Computed values

formula & symmetry & system & theory & remark & magnetic moment [μB/atom] & experiment \\
\hline
orthorhombic Pd-Ru-Fe compound PdRuFe4 & No. 67 & 2 + 2 superlattice & RPBE & - & 1.95 & - \\
Mn3Sn & P63/mmc & - & DFT (r2SCAN) & - & 2.30 & - \\
TiGaAl2Sb2As2 & Pmm2 & 4 + 4 superlattice & DFT (r2SCAN) & - & 0.12 & - \\
In2MnNi & P4/mmm & - & PW91 & - & 0.80 & - \\
trigonal ordered CoCuAl0.5In0.5 & No. 156 & 1 + 1 superlattice & DFT (PBEsol) & - & 0.44 & - \\
trigonal Co-Ir compound CoIr & No. 164 & 2 + 2 superlattice & DFT (r2SCAN) & - & 0.99 & - \\
tetragonal titanium chromium nitride (TiCrN2) & No. 123 & 1 + 1 superlattice & DFT (r2SCAN) & - & 0.63 & - \\
CoCl2 & - & sheet, two layers, parallel, Cl over Co & DFT-LDA & - & 1.00 & - \\
MnFeW2Si4 & Pmm2 & 1 + 1 superlattice & RPBE & - & 0.22 & - \\
tetragonal Ni-Pt-Fe compound NiPtFe2 & No. 123 & 1 + 1 superlattice & DFT (PBE) & - & 1.64 & - \\
trigonal Co-Ni-Cu compound CoNi2Cu3 & No. 156 & - & DFT (r2SCAN) & - & 0.46 & - \\
NiClBr & - & atomically thin sheet, two layers, parallel, Cl over Ni & MS2 & - & 0.67 & - \\
orthorhombic titanium vanadium oxide (TiVO4) & No. 65 & 1 + 1 superlattice & DFT (r2SCAN) & - & 0.17 & - \\
tetragonal ordered MnCoSb0.5As0.5 & No. 115 & 2 + 2 superlattice & optB86b-vdW & - & 1.00 & - \\
monoclinic Co-Ni-Cu compound Co4NiCu3 & No. 3 & - & DFT-LDA & - & 0.85 & - \\
tetragonal iron cobalt nitride (Fe2Co2N) & No. 123 & - & DFT (r2SCAN) & - & 1.77 & - \\
trigonal Co-Pt-Ni compound CoPtNi & No. 156 & - & DFT (PBEsol) & - & 0.89 & - \\
hexagonal Y-Fe-Cu-Ni compound YFeCuNi3 & No. 187 & - & LDA (VWN) & - & 0.52 & - \\
Mn6ZnHgCN & P4/mmm & 2 + 2 superlattice & DFT (PBE) & doubtful & 1.55 & - \\
orthorhombic Fe-Co-Pd-Ni compound FeCoPdNi & No. 47 & - & DFT-LDA & - & 1.37 & Fe0.25Co0.25Ni0.25Pd0.25 (alloy, Fm-3m): saturation moment per atom = 1.478 μB (magnetization isotherm at 50 K) \\
tetragonal RuTiSrBaO6 & No. 99 & 1 + 1 superlattice & TPSS & doubtful & 0.09 & - \\
hexagonal Gd2O3 & P-3m1 & - & DFT (PBE) & - & 2.80 & - \\
hexagonal Co3SiGe & No. 187 & 1 + 1 superlattice & DFT (PBEsol) & - & 0.35 & - \\
L12 PtFe3 & - & - & DFT (PBEsol) & - & 2.00 & saturation moment per atom = 2.2 μB (Cu3Au (L1_2) type, ordered, extrapolated to 0 K, magnetization) \\
hexagonal manganese iron tin germanide (Mn3Fe3SnGe) & No. 187 & 1 + 1 superlattice & SCAN & - & 1.82 & - \\
vanadium sulfide (VS2) & - & atomically thin sheet, two layers, turned 180°, S over a hollow & DFT-LDA & - & 0.00 & - \\
hexagonal VMgAsP & No. 187 & 2 + 2 superlattice & revPBE & - & 0.00 & - \\
monoclinic Co-Pd-Pt-Ni compound CoPdPtNi2 & No. 6 & 1 + 1 superlattice & DFT (r2SCAN) & - & 0.81 & - \\
Ni2MnFe & P-6m2 & 1 + 1 superlattice & WC & - & 0.72 & - \\
orthorhombic iron cobalt boride (FeCoB2) & No. 31 & - & DFT (PBEsol) & - & 0.28 & - \\
rutile VO2 & P42/mnm & - & DFT (PBE) & - & 0.33 & - \\
orthorhombic iron boride (FeB) & No. 62 & - & AM05 & - & 0.55 & saturation moment per atom = 0.55 μB (beta-FeB type, 4 K, magnetometry) \\